| formula | symmetry | system | theory | remark | result | measured |
|---|---|---|---|---|---|---|
| ordered inverse spinel Zn2SnO4 | P4122 | Li-for-Zn substitution | the study of a defect (r2SCAN, against HSE06's band edges, with one trapped carrier's self-interaction removed) | - | impurity formation energy for a Fermi level at the center of the band gap 0.98 eV | - |
| Ca3MnN3 | Cmcm | - | r2SCAN meta-GGA | - | maximum local magnetic moment 1.56 Bohr magnetons; μ0M 0.00 T; energy of the lowest non-ferromagnetic order relative to the ferromagnetic state -33 meV per magnetic atom | - |
| HgZn6O7 | R3 | - | r2SCAN+rVV10 | - | E_form -1.45 eV atom⁻¹ | - |
| Ba2RhO4 | I4/mmm | - | r2SCAN meta-GGA | - | compression modulus 119 GPa | - |
| wurtzite-derived Zn3MoN4 | - | Ga-for-Zn substitution | the study of a defect in HSE06 (on r2SCAN's structures) | - | deepest defect level from the nearest band edge (HSE06) 0.40 eV; HSE06 gallium donor ionization energy 0.40 eV | - |
| BaCaSiO4 | Pnma | - | HSE06 hybrid DFT | - | E_form -3.13 eV atom⁻¹ | - |
| HfTaN | P4/nmm | - | r2SCAN meta-GGA | - | compression modulus 236 GPa | - |
| CsCu3O4 | P4/mmm | - | r2SCAN+U+rVV10 | - | compression modulus 55 GPa | - |
| LaYO2(O2) | P21/m | - | r2SCAN meta-GGA | - | calculated band-gap energy 4.00 eV | - |
| pyrochlore Gd2Ti2O7 | - | - | r2SCAN meta-GGA | - | E_form -3.59 eV atom⁻¹ | formation enthalpy -3823 kJ/mol (high-temperature oxide melt solution calorimetry) |
| TaNiGe | F-43m | - | r2SCAN meta-GGA | - | E_form -0.25 eV atom⁻¹ | - |
| CsZr14Ga4Si8Bi2 | Immm | - | r2SCAN meta-GGA | - | crystal density 6.58 g cm⁻³; E_coh 5.45 eV atom⁻¹; electronic DOS g(EF) 0.38 per eV per atom | - |
| ordered Bi2Se1.5S1.5 | Pmc21 | - | r2SCAN+rVV10 | - | shear modulus 17 GPa; Young's modulus of elasticity 44 GPa | - |
| Rb2MgCl4 | I4/mmm | - | r2SCAN+rVV10 | - | shear modulus 12 GPa; Young's modulus of elasticity 30 GPa | - |
| LiMgSb | P42/mmc | - | r2SCAN+rVV10 | - | volume 24.1 A^3/atom | - |
| CsMg4Sb3 | P4/mmm | - | r2SCAN+rVV10 | - | volume 31.6 A^3/atom | - |
| La3Pd4H12 | Im-3m | - | r2SCAN meta-GGA | - | compression modulus 99 GPa | - |
| Pt2SnGe2 | P63/mmc | - | r2SCAN meta-GGA | - | E_form -0.45 eV atom⁻¹ | - |
| SrTi3O7 | I-4m2 | - | r2SCAN meta-GGA | - | calculated band-gap energy 1.98 eV | - |
| ordered Ba0.5Sr0.5Te0.5Se0.5 | R3m | - | evGW0 | - | calculated band-gap energy 3.27 eV | - |
| MnAg5In2 | Pmm2 | - | r2SCAN meta-GGA | - | volume 18.2 A^3/atom | - |
| Y7Co8O24 | Cm | - | r2SCAN meta-GGA | - | maximum local magnetic moment 2.62 Bohr magnetons; μ0M 0.03 T; energy of the lowest non-ferromagnetic order relative to the ferromagnetic state -56 meV per magnetic atom | - |
| chalcopyrite ZnSnAs2 (101) | - | - | r2SCAN+rVV10 | may be polar | surface energy σ 0.93 J/m^2 | - |
| CsSr2LaRu8As8 | P4/mmm | - | r2SCAN meta-GGA | - | net magnetic moment μ 0.00 μB/atom | - |